r2SCAN+U gives Ni13O14 in R-3 a cell volume per atom of 9.3 Å3/atom.
HSEsol gives LiCd2GaS4 in I-4, No. 82 a cell volume per atom of 21.8 Å3/atom.
DFT-r2SCAN gives Sr2AlPaO6 in I4/m, No. 87 a cell volume per atom of 13.3 Å3/atom.
As measured, ThMoB4 (Cmmm) has a volume of 11.35 Å³/atom (diffraction). DFT-r2SCAN gives ThMoB4 in Cmmm, No. 65 a cell volume per atom of 11.4 Å3/atom.
In the lab, La2CrO6 (C2/c) shows a volume of 14.26 Å³/atom (diffraction). DFT-r2SCAN gives La2CrO6 in C2/c a cell volume per atom of 14.2 Å3/atom.
r2SCAN+U predicts that BeMnSiO4 in Pc, No. 7 has a cell volume per atom of 10.8 Å3/atom.
r2SCAN+rVV10 gives MnPtTe3 in P-3m1 a cell volume per atom of 26.8 Å3/atom.
DFT-r2SCAN gives CsNiO2 in C2/c, No. 15 a cell volume per atom of 21.9 Å3/atom.